1. Rb2AgYF6 [Fm-3m]: DFT-LDA calculated min. direct gap 2.834 eV
2. In2N3Zr5 [R-3m, No. 166], using the Ti5In2N3 cell parameters: r2SCAN meta-GGA mean NN distance 2.301 angstrom, average distance from the Zr site to its first coordination shell 2.166 angstrom
3. In4La3Y [P4/mmm, No. 123]: WC density of states N(E) averaged over approximately EF ± 0.2 eV 0.568 states/eV per atom
4. CoRh3S4Sb4 [R3, No. 146], using the CoRh3As4S4 cell parameters: HSE06 hybrid DFT mean NN distance 2.304 angstrom, mean distance between the antimony site and the 4 closest atoms 2.454 angstrom
5. BiLa2Te [Cmme, No. 67]: HSE06 hybrid DFT density of states N(E) averaged over approximately EF ± 0.4 eV 0.401 states/eV per atom
6. RbBaRhF6 [F-43m]: r2SCAN meta-GGA (remark: doubtful) hole effective mass (harmonic mean over directions) 6.461 m_e
7. δ-Al3Ni2: DFT-LDA density of states N(E) averaged over approximately EF ± 0.2 eV 0.263 states/eV per atom
8. AlFe3GeSi [P4mm, No. 99]: r2SCAN meta-GGA density of states N(E) averaged over approximately EF ± 0.4 eV 0.602 states/eV per atom, total energy with respect to the P4/mmm-ordered phase -6.614 meV per atom
9. CoFeNi5Pt [Pmm2, No. 25]: AM05 density of states N(E) averaged over approximately EF ± 0.2 eV 1.151 states/eV per atom, spin polarization near EF -63.49 %, maximum spin magnetic moment on a single atom 2.739 Bohr magnetons
10. Ag4Au4Pb [I4/mmm, No. 139]: OFR2 density of states N(E) averaged over approximately EF ± 0.2 eV 0.283 states/eV per atom
11. Cu2ZnSiS2Se2 [Fmm2]: DFT (PBEsol) volume per atom 19.2 Å³ per atom
12. Pb4GaTaO8 [Cmmm], at 4 GPa: HSE06 hybrid DFT calculated E_gap 2.61 eV
13. C16H16N2S4 [P-1], at 2 GPa: r²SCAN+D3(BJ) electron effective mass 1.95 m_e
14. AsGaNSb [Pmm2, No. 25]: HSE06 hybrid DFT (remark: doubtful: it includes the strain energy of another functional's geometry) formation enthalpy 0.28 eV per atom
15. C5HfTi3W [R3m, No. 160], at 4 gigapascals: MS0 density of states N(E) averaged over approximately EF ± 0.2 eV 0.200 states/eV per atom
16. AgAsNP [C2, No. 5], ordering with C2 symmetry, 36% of pairs unlike: rMS-RPBEl (remark: doubtful: it includes the strain energy of another functional's geometry) total energy with respect to the I212121-ordered phase 46.51 meV per atom
17. Li4O6Rb2U [P-3m1, No. 164]: r²SCAN+D3(BJ)-ATM formation enthalpy -2.33 eV per atom
18. silicon(IV) oxide [P6_322, No. 182]: DFT (PBEsol) calculated min. direct gap 5.553 eV [measured: SiO2 (P42/mnm): optical gap = 8.75 eV (single crystal, 290 K, optical absorption threshold)]
19. AsB2P [P3m1, No. 156], (0001) in-plane biaxial strain of +2.4%: SCAN strain-induced change in total energy 19.07 meV per atom, average in-plane stress (tensile positive) 9.600 GPa
20. δ′-niobium(III) nitride, +1.12% shear, axes [0001] and [1-100]: HSE06 hybrid DFT density of states N(E) averaged over approximately EF ± 0.2 eV 0.137 states/eV per atom, strain-induced change in total energy 0.972 meV per atom, shear stress 2.651 GPa
21. NpAsS [P4/nmm], +0.5% biaxial strain in the (001) plane: r²SCAN+SOC magnetic moment 1.19 μ_B/atom
22. indium gallium zinc oxide [R3m, No. 160], biaxially strained by +1.5% in the (10-10) plane, cell otherwise fixed: HSE06 hybrid DFT calculated E_gap 2.83 eV [measured: unstrained InGaZnO4 (phase not stated): band gap = 3.4 eV]
23. Bi4LiNb3O14 [C2/c, No. 15], +4.5% shear, axes [001] and [010]: HSE06 hybrid DFT electron effective mass 1.23 m_e
24. ordered Cd0.8Zn0.2S [I-4m2, No. 119], biaxially strained by -2.4% in the (001) plane, cell otherwise fixed: HSE06 hybrid DFT strong-absorption edge at α = 10 × 10⁴ cm⁻¹ 3.721 eV, reflectance at 589 nm 17.20 %, RI at 589 nm 2.417, RI at 193 nm 3.069, imaginary refractive index (193 nm) 0.984